SrGa2Se4 (strontium selenogallate) (Cccm) was studied in r²SCAN, where its V/N equals 27.2 Å³ per atom.

Experimentally, AgGaSe2 (I-42d) has a volume of 24.42 Å³/atom (diffraction). Within PBEsol, chalcopyrite AgGaSe2 (I-42d) is found to have a V/N of 24.3 Å³ per atom.

Experimentally, GeSe (Pnma) has a volume of 22.91 Å³/atom (diffraction). GeSe (germanium monoselenide) (F-43m) was studied in r²SCAN, where its V/N equals 30.9 Å³ per atom.

GeSiO4 (Cmmm) was studied in PET-MAD-S 1.6+D3(BJ) (machine-learned potential), where its V/N equals 8.5 Å³ per atom.

Experiment gives MgAu (Pm-3m) at ambient pressure a volume of 17.31 Å³/atom (diffraction). B2 MgAu (under 4 GPa pressure) was studied in EAM (force field), where its V/N equals 18.4 Å³ per atom.

In4N3As (Pmm2) was studied in PBE, where its V/N equals 18.8 Å³ per atom.

Within PET-OMAD-S (machine-learned potential), ZnGePAs (R3m) (under biaxial strain of -1% in the (0001) plane) is found to have a V/N of 21.0 Å³ per atom.

intermetallic Co3Au3PdZn (P4mm) was studied in MACE-MPA-0 (machine-learned potential), where its V/N equals 14.6 Å³ per atom.